Simulation summary

crystal; space group; system; theory; remark; top optical phonon [cm⁻¹]; expt.
rhombohedral InGa4As3P2; R3m; -; PET-OMat-S (machine-learned potential); without LO-TO splitting; 347; -
InAlPBi; P3m1; -; PBEsol+D3; without LO-TO splitting; 410; -
orthorhombic CS2 (carbon disulfide); Cmce; -; rVV10; without LO-TO splitting; 1512; highest zone-centre phonon = 1530 cm⁻¹ (ATR infrared)
Mg5Lu; P4/mmm; -; PET-MAD-S 1.6 (machine-learned potential); without LO-TO splitting; 248; -
tetragonal NaIn3Sb2Te2; P-4m2; -; PET-MAD-S 1.6 (machine-learned potential); without LO-TO splitting; 193; -
triclinic C10H16O5; P1; at 0.5 GPa; rVV10; without LO-TO splitting; 3335; -
AuHg4; I4/mmm; -; GGA-PBEsol; without LO-TO splitting; 96; -
CaMnRhP2; I-4m2; -; MACE-MPA-0 (machine-learned potential); without LO-TO splitting; 321; -
monoclinic RbLiO6; C2/m; -; MACE-MPA-0 (machine-learned potential); "doubtful: it relaxed to a cell whose proportions differ from the given one's by over 8%; without LO-TO splitting"; 1277; -
hexagonal NbCoPb; P-62m; -; SevenNet-0 (machine-learned potential); without LO-TO splitting; 214; -
rhombohedral Pb4Hg3S6Se; R3m; -; PET-OMat-S (machine-learned potential); without LO-TO splitting; 245; -
GdNiBi2; P4/nmm; -; PET-OMat-S (machine-learned potential); without LO-TO splitting; 151; -
tetragonal Nb7Mn; I4/mmm; -; HSE; without LO-TO splitting; 251; -
monoclinic Pb2SiS4 (lead thiosilicate); P21/m; -; PET-OMat-S (machine-learned potential); without LO-TO splitting; 518; -
orthorhombic B5PAs2Sb2; Imm2; -; PET-OMAD-S (machine-learned potential); without LO-TO splitting; 696; -
orthorhombic Lu3Pb7; Cmmm; -; GGA-PBEsol; without LO-TO splitting; 113; -
half-Heusler YNiBi; F-43m; +2% biaxial strain in the (001) plane; PET-OMat-S+D3(BJ) (machine-learned potential); without LO-TO splitting; 182; -
CBrN; P4/nmm; at 1 GPa; rVV10; without LO-TO splitting; 2191; CBrN (Pmmn) at ambient pressure: highest zone-centre phonon = 2190 cm⁻¹ (polycrystal, 78 K, Raman)
ZnAl5; Cmmm; -; SevenNet-0 (machine-learned potential); without LO-TO splitting; 225; -
trigonal Pu2O2S (plutonium(III) oxysulfide); P-3m1; +2.4% uniaxial strain along [0001]; r²SCAN; without LO-TO splitting; 396; -
cubic NaPbRhH6; F-43m; -; MACE-MPA-0 (machine-learned potential); without LO-TO splitting; 1760; -
tetragonal K2SeCl4I2; I4/mmm; -; PET-OMat-S (machine-learned potential); without LO-TO splitting; 255; -
C10H6O6; C2/c; -; rVV10; without LO-TO splitting; 3213; -
KIn6; Pm-3m; -; GGA-PBEsol; without LO-TO splitting; 239; -
tetragonal Co5PtCu; I4mm; -; SevenNet-0 (machine-learned potential); without LO-TO splitting; 260; -
Rh4CuZnGa2; P4/mmm; -; PET-MAD-S 1.6 (machine-learned potential); without LO-TO splitting; 257; -
Ba4N2S; Fd-3m; -; PET-OMAD-S (machine-learned potential); without LO-TO splitting; 345; -
cubic IrNi7; Fm-3m; -; MACE-MPA-0 (machine-learned potential); without LO-TO splitting; 266; -
orthorhombic SrCu2SiTe4; I222; -; SOGGA; without LO-TO splitting; 347; -
orthorhombic MgCdSn2O4; Cmmm; -; PET-OMat-S (machine-learned potential); without LO-TO splitting; 376; -
trigonal Ni2AuCuSn4; P-3m1; -; GGA-PBEsol; without LO-TO splitting; 240; -
UNi5; F-43m; +4.5% biaxial strain in the (111) plane; r²SCAN; without LO-TO splitting; 387; -